Calculated properties

ordered ZrS0.5Se1.5 (P3m1, No. 156) was studied in GFN1-xTB (tight binding) (remark: doubtful: it relaxed to a cell whose proportions differ from the given one's by over 8%), where its calculated band gap equals 0.00 eV.

Within DFT-PBEsol, Zr3WMo2N6 (P3m1, No. 156) (at 20 gigapascals) is found to have a density of states within about 0.4 eV of the Fermi level of 0.411 states/eV per atom.

ordered Hf0.5Zr0.5O2 (P-4m2, No. 115) was studied in DFT-PBEsol, where its static permittivity equals 55.3. Experiment gives Hf0.5Zr0.5O2 (alloy) a static permittivity of 61 (10 nm film, 1 kHz, zero bias, oxygen-deficient (0.1 s ozone dose), mixed orthorhombic/tetragonal, small-signal capacitance).

NbAs (I4_1md, No. 109) (uniaxial [001] strain of +3.6%) was studied in TPSS, where its volume equals 18.0 Å³/atom. Experiment gives unstrained NbAs (I41md) a volume of 17.39 Å³/atom (diffraction).